Calculated properties

crystal & space group & system & method & remark & result & experimental value \\
\hline
hexagonal Ag3Rh & No. 187 & - & DFT (LDA) & - & density of states within about 0.2 eV of the Fermi level 0.727 states/eV per atom; mean Fermi velocity 4.621 10⁵ m/s & - \\
rock-salt niobium monocarbide & - & at 6 GPa & DFT (PBEsol) & - & density of states within about 0.2 eV of the Fermi level 0.354 states/eV per atom; mean Fermi velocity 8.312 10⁵ m/s; Drude plasma energy (mean over directions) 7.687 eV; resistivity times mean free path, ρλ (mean over directions) 6.981 10⁻¹⁶ Ω m² & - \\
δ-TiH2 & Fm-3m & - & DFT (PBE) & - & density of states within about 0.2 eV of the Fermi level 0.584 states/eV per atom; mean Fermi velocity 1.887 10⁵ m/s & - \\
trigonal Nb4Al2CN & No. 164 & - & revPBE & - & density of states within about 0.2 eV of the Fermi level 0.403 states/eV per atom & - \\
Ta3VC4 & Cmmm & on the lattice of Ta3NbC4 & DFT (PBE) & - & density of states within about 0.2 eV of the Fermi level 0.405 states/eV per atom & - \\
tetragonal RhNiAl2 & No. 123 & - & DFT (LDA) & - & density of states within about 0.2 eV of the Fermi level 0.419 states/eV per atom; mean Fermi velocity 4.654 10⁵ m/s & - \\
trigonal NiRuAl & No. 156 & on the lattice of NiCuAl & DFT (PBEsol) & - & density of states within about 0.2 eV of the Fermi level 0.869 states/eV per atom; mean Fermi velocity 2.541 10⁵ m/s; Drude plasma energy (mean over directions) 3.557 eV; Drude plasma energy (in the basal plane) 3.490 eV; Drude plasma energy (along c) 3.686 eV; resistivity times mean free path, ρλ (mean over directions) 12.07 10⁻¹⁶ Ω m² & - \\
elemental silver (Ag) & - & -0.75% biaxial strain in the (001) plane & SCC-DFTB (tight binding) & - & density of states within about 0.2 eV of the Fermi level 0.337 states/eV per atom; mean Fermi velocity 11.68 10⁵ m/s; energy relative to the unstrained cell 0.150 meV/atom; mean in-plane stress, positive in tension -0.252 GPa & - \\
AlB2-type vanadium diboride & No. 191 & +4.5% shear strain between [0001] and [11-20] & DFT (PBEsol) & - & density of states within about 0.2 eV of the Fermi level 0.391 states/eV per atom; mean Fermi velocity 5.020 10⁵ m/s; Drude plasma energy (mean over directions) 6.149 eV; resistivity times mean free path, ρλ (mean over directions) 7.125 10⁻¹⁶ Ω m²; energy relative to the unstrained cell 11.69 meV/atom; shear stress 10.92 GPa & - \\
CdO & Fm-3m & at 8 GPa & DFT (PBEsol) & - & density of states within about 0.2 eV of the Fermi level 0.037 states/eV per atom & - \\
B1 yttrium monosulfide & - & +1.6% biaxial strain in the (001) plane & DFT (PBE) & - & density of states within about 0.2 eV of the Fermi level 0.472 states/eV per atom; mean Fermi velocity 8.386 10⁵ m/s; Drude plasma energy (mean over directions) 6.557 eV; Drude plasma energy (in the basal plane) 6.498 eV; Drude plasma energy (along c) 6.673 eV; resistivity times mean free path, ρλ (mean over directions) 10.42 10⁻¹⁶ Ω m² & - \\
B2 LuAu & - & - & DFT (r2SCAN) & - & density of states within about 0.2 eV of the Fermi level 0.462 states/eV per atom; mean Fermi velocity 7.753 10⁵ m/s; Drude plasma energy (mean over directions) 6.238 eV; resistivity times mean free path, ρλ (mean over directions) 10.91 10⁻¹⁶ Ω m² & - \\
NaCl-type hafnium monocarbide & - & at 8 GPa & PBE+SOC & - & density of states within about 0.2 eV of the Fermi level 0.133 states/eV per atom & - \\
rock-salt titanium monocarbide & - & -1.2% biaxial strain in the (001) plane & DFT (PBEsol) & - & density of states within about 0.2 eV of the Fermi level 0.148 states/eV per atom; Drude plasma energy (mean over directions) 3.637 eV; Drude plasma energy (in the basal plane) 3.647 eV; Drude plasma energy (along c) 3.618 eV; resistivity times mean free path, ρλ (mean over directions) 23.11 10⁻¹⁶ Ω m²; resistivity times mean free path, ρλ (in the basal plane) 23.17 10⁻¹⁶ Ω m² & - \\
hcp technetium & - & - & DFT (PBEsol) & - & density of states within about 0.2 eV of the Fermi level 1.026 states/eV per atom; mean Fermi velocity 5.310 10⁵ m/s; shear modulus (Hill average) 155.9 GPa; Young's modulus (Hill average) 404.1 GPa; elastic constant C11 540.3 GPa; elastic constant C12 241.0 GPa & shear modulus = 123 GPa (hcp, polycrystal, 298 K), Young's modulus = 328 GPa (hcp, polycrystal, 78 K) \\
trigonal copper dialuminide (CuAl2) & No. 164 & - & DFT (r2SCAN) & - & density of states within about 0.2 eV of the Fermi level 0.253 states/eV per atom; Drude plasma energy (mean over directions) 7.706 eV; Drude plasma energy (in the basal plane) 8.427 eV; Drude plasma energy (along c) 6.010 eV; resistivity times mean free path, ρλ (mean over directions) 10.09 10⁻¹⁶ Ω m²; resistivity times mean free path, ρλ (in the basal plane) 8.807 10⁻¹⁶ Ω m² & - \\
B19 TiPt & - & - & DFT (LDA) & - & density of states within about 0.2 eV of the Fermi level 1.008 states/eV per atom; mean Fermi velocity 3.420 10⁵ m/s & - \\
HfNbN & P4/nmm & - & DFT (r2SCAN) & - & density of states within about 0.2 eV of the Fermi level 0.446 states/eV per atom; shear modulus (Hill average) 119.9 GPa; Young's modulus (Hill average) 304.4 GPa; elastic constant C11 357.0 GPa; elastic constant C12 128.1 GPa; elastic constant C13 153.5 GPa & - \\
Na2Zn & I4/mcm & on the lattice of Na2Au & PBEsol+D3(BJ) & - & density of states within about 0.2 eV of the Fermi level 0.370 states/eV per atom & - \\
tetragonal Hf2Au & No. 139 & +0.8% biaxial strain in the (001) plane & PBE+rVV10L & - & density of states within about 0.2 eV of the Fermi level 0.376 states/eV per atom; mean Fermi velocity 4.635 10⁵ m/s; energy relative to the unstrained cell 1.155 meV/atom; mean in-plane stress, positive in tension 1.133 GPa & - \\
tetragonal TiCoIr2 & No. 99 & - & DFT (r2SCAN) & - & density of states within about 0.2 eV of the Fermi level 0.885 states/eV per atom; mean Fermi velocity 2.783 10⁵ m/s; Drude plasma energy (mean over directions) 4.333 eV; Drude plasma energy (in the basal plane) 4.785 eV; Drude plasma energy (along c) 3.246 eV; resistivity times mean free path, ρλ (mean over directions) 9.812 10⁻¹⁶ Ω m² & - \\
rutile-type osmium dioxide & - & - & DFT (PBEsol) & doubtful & density of states within about 0.2 eV of the Fermi level 0.474 states/eV per atom & - \\
CaF2-type nickel disilicide & - & at 8 GPa & DFT (r2SCAN) & - & density of states within about 0.2 eV of the Fermi level 0.259 states/eV per atom; mean Fermi velocity 6.453 10⁵ m/s; Drude plasma energy (mean over directions) 5.316 eV; resistivity times mean free path, ρλ (mean over directions) 13.99 10⁻¹⁶ Ω m² & NiSi2 (Fm-3m) at ambient pressure: plasma energy = 4.6 eV (Drude fit to optical constants) \\
fluorite-type cobalt disilicide & - & -1% uniaxial strain along [001] & DFT (PBEsol) & - & density of states within about 0.2 eV of the Fermi level 0.339 states/eV per atom; mean Fermi velocity 7.523 10⁵ m/s; Drude plasma energy (mean over directions) 6.463 eV; Drude plasma energy (in the basal plane) 6.496 eV; Drude plasma energy (along c) 6.397 eV; resistivity times mean free path, ρλ (mean over directions) 9.221 10⁻¹⁶ Ω m² & unstrained CoSi2 (Fm-3m): plasma energy = 5.8 eV (optical) \\
L12 Ag3Au & - & - & DFT (PBEsol) & doubtful & density of states within about 0.2 eV of the Fermi level 0.315 states/eV per atom; mean Fermi velocity 10.25 10⁵ m/s & - \\
Mg2Cd & Fm-3m & on the lattice of Mg2Sn & DFT (r2SCAN) & - & density of states within about 0.2 eV of the Fermi level 0.479 states/eV per atom; mean Fermi velocity 9.721 10⁵ m/s; Drude plasma energy (mean over directions) 7.161 eV; resistivity times mean free path, ρλ (mean over directions) 10.30 10⁻¹⁶ Ω m² & - \\
CaCu5-type SrCu5 & No. 191 & - & DFT (r2SCAN) & - & density of states within about 0.2 eV of the Fermi level 0.458 states/eV per atom & - \\
ruthenium metal (Ru) & - & - & DFT (r2SCAN) & - & density of states within about 0.2 eV of the Fermi level 0.752 states/eV per atom; mean Fermi velocity 7.150 10⁵ m/s & - \\
hcp Zn & P63/mmc & - & DFT (PBE) & - & density of states within about 0.2 eV of the Fermi level 0.195 states/eV per atom & - \\
Ti2CS MAX phase & - & -1% biaxial strain in the (0001) plane & DFT (r2SCAN) & - & density of states within about 0.2 eV of the Fermi level 0.241 states/eV per atom; energy relative to the unstrained cell 3.078 meV/atom; mean in-plane stress, positive in tension -4.077 GPa & - \\
hexagonal beryllium (Be) & No. 194 & - & LAK & - & density of states within about 0.2 eV of the Fermi level 0.063 states/eV per atom & - \\
PtSn2 & Fm-3m & on the lattice of PtAl2 & DFT (r2SCAN) & - & density of states within about 0.2 eV of the Fermi level 0.239 states/eV per atom; mean Fermi velocity 8.091 10⁵ m/s & - \\